Simulation summary

GGA-PBE gives Cd3SnS2Se2 (No. 156) an effective mass of electrons of 0.23 mₑ.

GGA-PBE gives MoWN2 (P-6m2) (P-6m2 order with 12% unlike pairs) an a-axis lattice constant of 2.856 angstrom, a lattice parameter c of 11.48 angstrom, a mass per unit volume of 12.61 g cm⁻³ and a mean NN distance of 2.175 angstrom.

GGA-PBE gives Ba2LuNbO6 (No. 225) a ⟨ε_∞⟩ of 4.788, a static refractive index n(0) averaged over directions of 2.188 and a refractive index difference n_e − n_o of 0.000.

GGA-PBE gives a 2D sheet of molybdenum(IV) sulfide (MoS2) an E_vac − E_VBM of 5.9 eV.

revTPSS gives tricopper germanide (Cu3Ge) (No. 221) (remark: doubtful: it includes the strain energy of another functional's geometry) an enthalpy of formation of 0.0 eV/atom.

GGA-PBE gives CoNi4Cu5 (No. 187) (at 5 GPa) a DOS within ~0.2 eV of E_F of 0.869 states/eV per atom, a spin polarization P close to the Fermi level of -24.16 % and a maximum spin magnetic moment on a single atom of 1.601 Bohr magnetons.

GGA-PBEsol predicts that ordered In0.5Al0.5N (No. 156) (sheared by +3.6% between the [1-100] and [0001] axes) has a calculated lowest direct band-gap energy E_dir of 0.265 eV. Measurements on In0.5Al0.5N (alloy, wurtzite, P63mc) find an optical gap of 2.56 eV (film, sputtered on sapphire, degenerate n-type 10^20-10^21 cm-3, Burstein-Moss shifted).

GGA-PBEsol predicts that CaPt2Cd (Fm-3m) has a softest optical mode frequency at q = 0 (negative if unstable) of 71.22 cm^-1.

GGA-PBE predicts that copper diphosphide (CuP2) (No. 14) has a volume per atom of 16 Å3/atom. Measurements on it find a volume of 16.14 Å³/atom (diffraction).

GGA-PBE gives RuFeAl2 (No. 123) (at 4 GPa) an a-axis lattice constant of 2.934 angstrom, a lattice parameter c of 5.846 angstrom, a mass per unit volume of 6.956 g cm⁻³, a mean NN distance of 2.525 angstrom, a minimum distance from Fe to its nearest neighbors of 2.511 angstrom and a maximum first-shell bond length around iron of 2.511 angstrom.

HSE06@PBE predicts that a sheet of GeTe has an EA of 3.2 eV.

PBE+D3(BJ) gives magnesium telluride (MgTe) (No. 194) (at 4 GPa) a calculated energy band gap of 0.7 eV. Measurements on MgTe (phase not stated) at ambient pressure find a band gap of 3.49 eV.

GGA-PBE predicts that IrCo2Ni (No. 156) ([1-100] axis strained uniaxially by -0.5%) has an a-axis lattice constant of 2.607 angstrom, a lattice parameter c of 16.38 angstrom, a mass per unit volume of 12.65 g cm⁻³, a mean NN distance of 2.497 angstrom, a minimum distance from Ir to its nearest neighbors of 2.602 angstrom and a maximum first-shell bond length around iridium of 2.629 angstrom.

GGA-PBE gives HfTi2SiO8 (No. 12) ((001) biaxial strain, ε_∥ = +2%, ε_⊥ = 0) a mean NN distance of 1.907 angstrom, a minimum distance from Si to its nearest neighbors of 1.812 angstrom and a maximum first-shell bond length around silicon of 1.958 angstrom.

GGA-PBEsol predicts that ZrMoSiGe (No. 47) (at 6 GPa) has a DOS within ~0.2 eV of E_F of 0.535 states/eV per atom and a Fermi-surface average of v_F of 5.611 10⁵ m/s.

r²SCAN gives CuGeAs (No. 216) (remark: without LO-TO splitting) a highest Γ-point phonon frequency of 148 cm^-1.

HSEsol predicts that CrZr4NbN6 (No. 164) (with the lattice vectors of CrTi4NbN6) has a maximum spin magnetic moment on a single atom of 2.324 Bohr magnetons.

r²SCAN gives rhombohedral potassium metaniobate (uniaxial ε_[11-20] = +1%, ε_⊥ = 0) a calculated energy band gap of 2.9 eV.

GGA-PBEsol predicts that cubic spinel nickel cobalt oxide has a volume per atom of 9 Å3/atom.

GGA-PBE gives TiGeSi4N8 (No. 216) (remark: doubtful) an effective mass of electrons of 5.06 mₑ.

HSEsol predicts that Cu2CdSnO4 (No. 164) (at 20 GPa) has a total magnetic moment per atom of 0.1 μ_B/atom.

LDA gives Pb2NI (No. 166) (remark: without LO-TO splitting) a highest Γ-point phonon frequency of 291 cm^-1.

PET-MAD-S 1.6+D3(BJ) (machine-learned potential) predicts that half-Heusler titanium cobalt antimonide ([110] axis strained uniaxially by +2.4%) has a volume per atom of 17 Å3/atom.

GGA-PBEsol gives TiCoPtAl (No. 99) (remark: without LO-TO splitting) a highest Γ-point phonon frequency of 397 cm^-1.

r²SCAN predicts that LiTi2Mn6O13 (No. 148) has a maximum spin magnetic moment on a single atom of 3.930 Bohr magnetons.

GGA-PBE predicts that Li2FeTe2 (No. 115) (AFM stacking of FM (001) layers) has a DOS within ~0.4 eV of E_F of 0.672 states/eV per atom, a maximum spin magnetic moment on a single atom of 3.276 Bohr magnetons and an energy relative to the ferromagnetically initialized state of -13.41 meV per Fe atom.

LDA (VWN) predicts that ordered EuCd0.5Zn0.5 (No. 123) (at 3 GPa) has a total magnetic moment per atom of 3.5 μ_B/atom.

LDA gives ordered Mg0.25Cd0.25Zn0.5O (No. 156) (at 4 GPa) a volume per atom of 12 Å3/atom.

r2SCAN+D3(BJ)-ATM predicts that ordered Hf0.5Ti0.5O2 (No. 26) (ε_biax = -1.5% in the (100) plane) has a ⟨ε_∞⟩ of 3.481 and a static refractive index n(0) averaged over directions of 1.866. In experiments on Hf0.5Ti0.5O2 (orthorhombic, Pbcn), the refractive index is 2.2 (film, at 550 nm, annealed, XPS Hf:Ti 0.38:0.62).

PBE+U gives Sr4Co6SO16 (No. 42) an enthalpy of formation of -2.0 eV/atom.

GGA-PBEsol gives ordered InGa0.5Al0.5O3 (No. 187) a stiffness matrix element C33 of 298.1 GPa, a stiffness matrix element C44 of 101.9 GPa, a ν_VRH of 0.311, a longitudinal wave velocity of the polycrystalline aggregate of 6.965 km/s, a S-wave velocity of the polycrystalline material of 3.647 km/s and a Θ_D (elastic) of 541.9 K.

r²SCAN gives nickel monosilicide (NiSi) (No. 194) (initially wurtzite) (remark: doubtful: it includes the strain energy of another functional's geometry) a ΔE relative to P213 of 392.5 meV per atom.